{"formula": "bct Sn", "sg": "I4/mmm", "experiment": "a = 3.182, c = 5.831 Å (diffraction); Sn (white tin, I41/amd): density 7.29 g/cm³ (288 K)", "xc": "LDA", "density [g/cm³]": 7.700, "mean distance to the nearest neighbour [Å]": 3.228, "lattice constant a [Å]": 3.884, "lattice constant c [Å]": 3.394, "mean distance from the Sn site to its 10 nearest neighbours [Å]": 3.262}
{"formula": "ordered Mg0.5Zn0.5O", "sg": "P-4m2", "case": "-2% biaxial strain in the (001) plane", "xc": "PBE+D4", "energy relative to the unstrained cell [meV/atom]": 2.980, "mean in-plane stress, positive in tension [GPa]": -1.958}
{"formula": "TaAlO4", "sg": "C2/c", "xc": "MACE-MPA-0 (machine-learned potential)", "remark": "doubtful", "energy relative to the P-4m2 structure [meV/atom]": -140.7}
{"formula": "ordered Cs0.6Na0.4Br", "sg": "I4/mmm", "xc": "PBE0", "computed band gap [eV]": 5.46}
{"formula": "MoTe4Br", "case": "nanosheet", "xc": "HSE06@PBE", "computed band gap [eV]": 1.50}
{"formula": "B1 MgO", "case": "+3% biaxial strain in the (001) plane, other dimensions held", "experiment": "unstrained MgO (cubic, Fm-3m): band gap 7.5 eV", "xc": "GW (G₀W₀@PBE)", "computed smallest direct gap [eV]": 6.481}
{"formula": "NbSi3C4", "sg": "P3m1", "xc": "GGA-PBEsol", "formation energy [eV per atom]": -0.02}
{"formula": "ordered PbSe0.125Te0.875", "sg": "C2/m", "case": "-1.6% uniaxial strain along [010]", "xc": "LDA", "volume [Å³ per atom]": 31.2}
{"formula": "monoclinic InSe", "sg": "C2/m", "case": "at 1 GPa", "experiment": "InSe (phase not stated) at ambient pressure: electron mass 0.143 m_e", "xc": "PBE+D3(BJ)", "remark": "doubtful: the gap is so narrow that the bands may be inverted", "mean electron effective mass [electron masses]": 0.17}
{"formula": "Zn2CdMg2O5", "sg": "R3m", "case": "+2.25% biaxial strain in the (10-10) plane", "xc": "LDA", "volume [Å³ per atom]": 12.6}
{"formula": "AlIn3Sc2N6", "sg": "Pm", "case": "-1% uniaxial strain along [100]", "xc": "HSE", "computed smallest direct gap [eV]": 2.925}
{"formula": "Mg3MnO4", "sg": "C2/m", "xc": "GGA-PBEsol", "largest spin moment on one atom [μB]": 4.032}
{"formula": "ordered Hf0.5Ti0.5O2", "sg": "I-4m2", "experiment": "HfTiO4 (orthorhombic alpha-PbO2 type, disordered, Pbcn): formation enthalpy -2034 kJ/mol (powder, 298 K, oxide-melt solution calorimetry with tabulated oxide enthalpies)", "xc": "GGA-PBE", "formation energy [eV per atom]": -3.31}
{"formula": "GeTe", "case": "sheet", "xc": "GGA-PBE", "computed smallest direct gap [eV]": 0.922}
{"formula": "LaY3O6", "sg": "R3", "xc": "GGA-PBEsol", "lattice constant a [Å]": 5.858, "lattice constant c [Å]": 15.02, "density [g/cm³]": 5.599, "mean distance to the nearest neighbour [Å]": 2.238, "shortest distance from Y to its first shell of neighbours [Å]": 2.218, "longest distance from Y to its first shell of neighbours [Å]": 2.333}
{"formula": "Mg6S3SeTe2", "sg": "P3m1", "xc": "PET-OMat-S (machine-learned potential)", "shear modulus (Hill average) [GPa]": 15.39, "Young's modulus (Hill average) [GPa]": 41.32, "elastic constant C11 [GPa]": 66.91, "elastic constant C12 [GPa]": 37.06, "elastic constant C13 [GPa]": 28.41, "elastic constant C33 [GPa]": 71.74}
{"formula": "Al2CuPt", "sg": "P4mm", "xc": "LDA", "density of states within about 0.2 eV of the Fermi level [states/eV per atom]": 0.255, "mean Fermi velocity [10⁵ m/s]": 8.467}
{"formula": "Cr4Cu3BaO12", "sg": "R-3", "xc": "PBE+U", "largest spin moment on one atom [μB]": 2.830}
{"formula": "Ti2SbP2", "sg": "P63/mmc", "xc": "rev-vdW-DF2", "density [g/cm³]": 4.734, "mean distance to the nearest neighbour [Å]": 2.496, "lattice constant a [Å]": 3.468, "lattice constant c [Å]": 18.82, "mean distance from the Ti site to its 3 nearest neighbours [Å]": 2.395}
{"formula": "CaF2-type NiSi2", "case": "+1.2% uniaxial strain along [001]", "experiment": "unstrained NiSi2 (Fm-3m): volume 13.17 Å³/atom (diffraction)", "xc": "PET-OMat-S (machine-learned potential)", "volume [Å³ per atom]": 13.4}
{"formula": "TiSi2", "sg": "Fm-3m", "experiment": "TiSi2 (Fddd): volume 14.14 Å³/atom (diffraction)", "xc": "GGA-PBEsol", "volume [Å³ per atom]": 16.9}
{"formula": "PtPbSe4", "case": "nanosheet", "xc": "GGA-PBE", "ionization potential [eV]": 5.34}
{"formula": "Pb3Zn3Sb2WO14", "sg": "P321", "xc": "HSE06@PBE", "computed smallest direct gap [eV]": 3.743}
{"formula": "Zn5Pt5Li2", "sg": "Cmm2", "xc": "GGA-PBEsol", "formation energy [eV per atom]": -0.35}